DFT results

* ZnLiN [R3m]: DFT (PBEsol) calculated Eg 0.0 eV; vs lab value: ZnLiN (F-43m): band gap 1.98 eV (photoacoustic spectroscopy)
* Mo2SSe2Te [Pm], under biaxial strain of -1% in the (001) plane: rVV10 (remark: without LO-TO splitting) ω_max(Γ) 379 cm-1
* In2Au2Sb [P-3m1]: DFT-LDA volume 23 Å³/atom
* Al5AsSb4 [Cm]: PET-MAD-S 1.6+D3(BJ) (machine-learned potential) Debye temperature from elastic wave velocities 292.9 K
* MgZn2STe2 [Imm2]: DFT (PBEsol) volume 26 Å³/atom
* YGaN2 [P2/m], on the lattice of ScGaN2: DFT (PBEsol) (remark: doubtful) relative permittivity εr (electronic contribution, averaged over directions) 9.134, long-wavelength refractive index n∞ averaged over polarisation directions 3.022
* phenacite-type Ge3N4: DFT (PBEsol) calculated minimum vertical band gap 2.133 eV
* Ti2PtSi2 [Immm]: DFT (PBEsol) calculated Eg 0.0 eV
* WTiBaO6 [P312]: HSE06 hybrid DFT lowest zone-center optical phonon frequency (negative if imaginary) -102.3 cm-1
* InSb3SSe5 [Cm]: r²SCAN+D3(BJ) average nearest-neighbor distance around Se (CN = 3) 2.778 Å
* Al3Ti4 [P6/mmm], [1-100], [0001] shear strain component = +4.5%: WC density of electronic states g(E) within roughly 0.2 eV on either side of the Fermi level 0.609 states/eV per atom
* chalcopyrite BeSiN2: HSE06 hybrid DFT calculated minimum vertical band gap 4.888 eV
* K2Ca2IBr5 [Amm2]: PET-OMat-S+D3(BJ) (machine-learned potential) formation energy -2.2 eV atom⁻¹
* TiNiIn5 [P4/mmm]: HSE06 hybrid DFT calculated Eg 0.0 eV
* TiCdK2O4 [I-4]: GW (G0W0@HSE06) calculated minimum vertical band gap 5.632 eV
* Cu3Ti [Pmmn], uniaxial strain ε = -0.5% along [100]: r2SCAN meta-GGA (remark: without LO-TO splitting) ω_max(Γ) 276 cm-1
* Heusler GaCo2Ti, under biaxial strain of +1.5% in the (001) plane: DFT (PBEsol) lowest zone-center optical phonon frequency (negative if imaginary) 208.1 cm-1
* Ir2Pt [Immm], on the lattice of Ir2Ni: HSE06 hybrid DFT density of electronic states g(E) within roughly 0.2 eV on either side of the Fermi level 0.728 states/eV per atom, ⟨vF⟩ 6.562 10⁵ m/s
* MoCr3ZrHf [R3m]: PET-OMat-S (machine-learned potential) formation energy -0.1 eV atom⁻¹
* Sn2TiSe6 [C2/m]: r²SCAN+D3(BJ) average nearest-neighbor distance around Sn (CN = 6) 2.696 Å
* PbHf3O8 [Immm], under biaxial strain of -3% in the (001) plane: r2SCAN meta-GGA a-axis length 6.334 Å, lattice constant b 6.667 Å, c lattice constant 6.998 Å, D_calc 9.784 g/cm3, avg. NN distance rNN 2.053 Å, distance from hafnium to the closest atom in its first coordination shell 2.034 Å
* RhSn2Cu9 [Immm]: AM05 volume 13 Å³/atom
* Ge2O3 [R-3]: HISS calculated minimum vertical band gap 5.101 eV
* Ir3S8 [R-3]: r2SCAN meta-GGA a-axis length 7.993 Å, c lattice constant 9.979 Å, D_calc 7.516 g/cm3, avg. NN distance rNN 2.222 Å
* RbPSe3 [Immm]: optB88-vdW formation energy -0.6 eV atom⁻¹
* GaAlBAs3 [P3m1], +3% biaxial strain in the (0001) plane: SevenNet-0 (machine-learned potential) volume 21 Å³/atom
* InSr2NaI2Br4 [P1]: DD-r²SCANH calculated minimum vertical band gap 5.333 eV
* chalcopyrite CdSiAs2 [I-42d], +1.5% shear strain between [110] and [001]: PBEsol+D3 ΔE vs. the undeformed cell 0.745 meV/atom, shear stress τ 0.690 GPa
* zinc blende AlAs [F-43m], +1.5% (001) biaxial strain, out-of-plane dimension fixed: PET-OMat-S (machine-learned potential) ΔE vs. the undeformed cell 4.845 meV/atom, ⟨σ∥⟩ (tension positive) 2.141 GPa
* Ag2Ga2S3Se [C2]: HISS (remark: without LO-TO splitting) ω_max(Γ) 374 cm-1
* Zn2MgSSe2 [Imm2]: HSE06 hybrid DFT calculated Eg 2.9 eV
* SnNi6Ta [P4/mmm], under biaxial strain of +1% in the (110) plane: DFT (PBEsol) lowest zone-center optical phonon frequency (negative if imaginary) 111.5 cm-1